Simulation summary

According to r2SCAN, RuRhAl2 (P4/mmm) (1 + 1 superlattice) has a Voigt–Reuss–Hill shear modulus of 124.5 GPa, an isotropic Young's modulus in the Voigt–Reuss–Hill (VRH) scheme of 313.8 GPa, a free-carrier plasma energy averaged over all directions of 5.978 eV, an intraband plasma frequency ωp (E ∥ ab) of 6.002 eV, a Drude plasma frequency for light polarized along c of 5.929 eV and an orientationally averaged ρλ figure of merit of 10.62 10⁻¹⁶ Ω m².
At the PBEsol level, mercuric fluoride (HgF₂) (Fm-3m, #225) shows a Voigt–Reuss–Hill shear modulus of 15.96 GPa, an isotropic Young's modulus in the Voigt–Reuss–Hill (VRH) scheme of 45.53 GPa, an elastic modulus C11 of 152.4 GPa, an elastic modulus C12 of 77.40 GPa, an elastic modulus C44 of 8.25 GPa and a highest Γ-point phonon frequency of the simulation cell of 363.7 1/cm.
According to PET-OMAD-S (machine-learned potential), Pt₃Au (Pm-3m, #221) has a bulk elastic modulus of 239 GPa.
According to vdW-DF-C09, LaAuGa (P6₃/mmc, #194) (remark: without LO-TO splitting) has a highest optical phonon frequency at Γ of 199 1/cm.
In the lab, unstrained InN (P63mc) shows a volume of 15.39 Å³/atom (diffraction). At the GFN1-xTB (tight binding) level, indium nitride (InN) (biaxial ε∥ = -3%, (0001) plane) shows a volume per atom of 16.8 A^3/atom.
At the r2SCAN level, YAlN₂ (P3m1, #156) shows a calculated bandgap of 2.26 eV.
Experimentally, unstrained BaTiO3 (R3m) has a volume of 12.84 Å³/atom (diffraction). At the PET-MAD-S 1.6 (machine-learned potential) level, rhombohedral BaTiO3 (R3m) (-1.5% uniaxial strain along [0001]) shows a volume per atom of 12.9 A^3/atom.
In the lab, CsF (Fm-3m) shows a highest zone-centre phonon of 127 cm⁻¹ (film, far-infrared transmission). At the PET-OMAD-S (machine-learned potential) level, rocksalt cesium fluoride (at 3 gigapascals) (remark: without LO-TO splitting) shows a highest optical phonon frequency at Γ of 150 1/cm.